Crystal; Symmetry; System; observed; Theory; Calculated band gap [eV]
PbSnCl4 (lead tin chloride); -; nanosheet, constrained to the PbSnBr4 lattice; -; GGA-PBE; 2.4
Ni2SSe; P-6m2; at 4.5 GPa; -; GGA-PBEsol; 0.0
SnSiO4; No. 3; P = 6 GPa; -; HSE06@PBE; 3.7
MgZnO2 (magnesium zinc oxide); No. 156; (0001) biaxial strain, ε = +1.6%; MgZnO2 (alloy, P63mc): band gap = 4.5 eV (film); MS2; 1.6